tetragonal Cu₄Co₄Ru (I4/mmm) / DFT (r2SCAN) / cell volume per atom 11.6 Å³/atom
triclinic Pd₅S (P1̄) / DFT (LDA) / cell volume per atom 14.1 Å³/atom
cubic RuCaSr₂O₆ (Fm3̄m) / WC (remark: not the ground state) / cell volume per atom 13.6 Å³/atom
monoclinic ordered TlBr₀.₈I₀.₂ (C2/m) / DFT (r2SCAN) / cell volume per atom 38.4 Å³/atom
cubic AlAu₂Zr (Fm3̄m) / r2SCAN+SOC / cell volume per atom 18.0 Å³/atom
monoclinic Sn₂PdAg₃Cu₂ (Pm) / SevenNet-0 (machine-learned potential) / cell volume per atom 17.2 Å³/atom
tetragonal CaSrSi (P4/nmm) / DFT (PBEsol) / cell volume per atom 30.2 Å³/atom [experiment: CaSrSi (Pnma): volume = 30.63 Å³/atom (diffraction)]
Sn3GeSi2 (I-4m2) / SOGGA / cell volume per atom 27.1 Å³/atom
TiLiSi₂O₆ clinopyroxene (C2/c) / r2SCAN+D3(BJ) / cell volume per atom 10.4 Å³/atom
triclinic Sn₄Zn₄AsP₅Sb₂ (P1) / SevenNet-0 (machine-learned potential) / cell volume per atom 25.5 Å³/atom
CaAl2Te4 (I422) / PET-MAD-S 1.6 (machine-learned potential) / cell volume per atom 31.9 Å³/atom
monoclinic Pb₂HgMgS₂Se₂ (P2/m) / MACE-MPA-0 (machine-learned potential) / cell volume per atom 25.3 Å³/atom
monoclinic GaIn₂SbP₂ (C2/m) / PET-OMat-S (machine-learned potential) / cell volume per atom 22.2 Å³/atom
orthorhombic NbW₂Ge₂Si₄ (Fmm2) / DFT (PBEsol) / cell volume per atom 14.2 Å³/atom
tetragonal Pd₈W (I4/mmm) / DFT (PBEsol) / cell volume per atom 14.5 Å³/atom
alpha-elemental iron / PET-OMat-S (machine-learned potential) / cell volume per atom 11.4 Å³/atom [experiment: volume = 11.70 Å³/atom (8 K, diffraction)]
monoclinic MoYN₃ (C2/c) / DFT (PBEsol) / cell volume per atom 14.4 Å³/atom
tetragonal ordered SrSe₀.₈Te₀.₂ (I4/m) / DFT (r2SCAN) / cell volume per atom 32.2 Å³/atom
Hf3PtSe8 (C2/m) / r2SCAN+D3(BJ) / cell volume per atom 24.5 Å³/atom
monoclinic Mo₂NbSSe₅ (Cm) / GFN1-xTB (tight binding) / cell volume per atom 18.4 Å³/atom
trigonal platinum monoboride (PtB) (P3̄m1) / SevenNet-0 (machine-learned potential) (remark: doubtful: it relaxed to a cell whose proportions differ from the given one's by over 8%) / cell volume per atom 11.5 Å³/atom [experiment: PtB (P63/mmc): volume = 9.91 Å³/atom (diffraction)]
MgCd3Cu6Si2 (P3m1) / DFT (r2SCAN) / cell volume per atom 14.4 Å³/atom
triclinic Sn₂Au₃Sb₂ (P1̄) / PET-MAD-S 1.6 (machine-learned potential) / cell volume per atom 24.4 Å³/atom
HfNbMnCo (F-43m) / DFT (PBEsol) / cell volume per atom 14.5 Å³/atom
triclinic Cu₄Ge₂S₂TeSe₃ (P1) / PET-OMat-S (machine-learned potential) / cell volume per atom 21.9 Å³/atom
tetragonal RhLaGeO (P4/nmm) / DFT (r2SCAN) / cell volume per atom 18.5 Å³/atom
monoclinic Cd₃Au₇ (C2/m) / DFT (PBEsol) / cell volume per atom 17.7 Å³/atom
monoclinic Pt₃NbTaS₂Se₈ (Cm) / r2SCAN+D3(BJ) / cell volume per atom 21.3 Å³/atom
orthorhombic SnPd₅ (Cmmm) / SevenNet-0 (machine-learned potential) / cell volume per atom 16.2 Å³/atom
tetragonal GaZn₄Ba₅ (P4/mmm) / MACE-MPA-0 (machine-learned potential) / cell volume per atom 34.6 Å³/atom
cubic Na₂KP (Fm3̄m) / DFT (r2SCAN) / cell volume per atom 23.0 Å³/atom
tetragonal Co₂Nb₂SiGe (P4̄m2) / MACE-MPA-0 (machine-learned potential) / cell volume per atom 15.5 Å³/atom